Simulation summary

CoFe [P-6m2], (11-20) surface, 8.7 Å film by DFT (PBE) => largest local magnetic moment (spin contribution) 2.931 μB
TiCoLi$_{2}$O$_{4}$ [No. 12] by r2SCAN meta-GGA (remark: doubtful: it includes the strain energy of another functional's geometry) => formation energy per atom -2.40 eV/atom
monoclinic NbInO$_{4}$ by MACE-MPA-0 (machine-learned potential) => atomic volume 12.6 A^3/atom [experimental value: volume 11.96 Å³/atom (diffraction)]
ordered PtSe$_{1.75}$Te$_{0.25}$, 2D form by r2SCAN meta-GGA (remark: doubtful) => IP 5.80 eV
AuAlTe2 [P3m1], (11-20) surface, 8.8 Å film by BLYP => electron affinity 3.83 eV
TaSiC2 [P3m1], B substituting for Si, 11.1% B by DFT (PBEsol) => mean density of states in a window of roughly ±0.4 eV centred on E$_{F}$ 0.407 states/eV per atom
CuAgS [No. 62], (010) face, 5.9 Å film by r2SCAN meta-GGA => surface energy per unit area 0.32 J m⁻²
NbTa$_{2}$C$_{3}$ [No. 12] by PET-OMAD-S (machine-learned potential) => lowest ω$_{opt}$(Γ) (< 0 if imaginary) 80.25 1/cm
HfZr3Sn4S8Se8, sheet by DFT (PBE) => mean density of states in a window of roughly ±0.4 eV centred on E$_{F}$ 0.138 states/eV per atom, ΔE$_{mix}$ vs. isostructural 2D HfSnS$_{2}$Se$_{2}$ and 2D ZrSnS$_{2}$Se$_{2}$ -0.135 meV/atom
ZrBaO$_{3}$ [No. 123], neutral O-site vacancy (V$_\text{O}$) (site 1 of 2), under +1.5% of biaxial strain in the (001) plane, 30-atom cell by DFT (PBE) => calculated max. energy gap near E$_{F}$ 2.515 eV, calculated E$_{gap}$ (HOMO-LUMO) 0.000 eV [experimental value: undoped ZrBaO3 (cubic perovskite, Pm-3m): band gap 5.3 eV]
Nb$_{4}$Ta$_{2}$C$_{3}$ [No. 8], neutral Nb-site vacancy (V$_\text{Nb}$) (site 4 of 4), 27-atom cell by DFT-LDA => mean radial shift ⟨Δr⟩ of the defect's first neighbours (negative if inward) 0.086 Å, largest host-atom relaxation distance 0.087 Å
BiAlW [No. 107], (100) face, 7.0 Å film by DFT (PBE) => mean distance to the closest neighbouring atom 2.616 Å, distance between the top and bottom atomic planes of the slab 8.222 Å, separation of the closest pair of atoms 2.348 Å
C14 Laves phase Ru$_{2}$Zr, (10-10) face, 4.4 Å film by SevenNet-0 (machine-learned potential) => surface energy per unit area 2.20 J m⁻²
ordered Sn$_{0.125}$Ge$_{0.875}$ [No. 215], neutral Ge-site vacancy (V$_\text{Ge}$) (next to 4 Ge), 32-atom cell, Ge-rich by SevenNet-0 (machine-learned potential) => formation energy 0.99 eV
ordered Hg$_{0.25}$Zn$_{0.75}$Te [No. 8] by r2SCAN meta-GGA => avg. distance from Te to its 4 NNs 2.699 Å
In2Al2S5O [C2] by r2SCAN meta-GGA => calculated max. energy gap near E$_{F}$ 1.298 eV, calculated E$_{gap}$ (HOMO-LUMO) 1.298 eV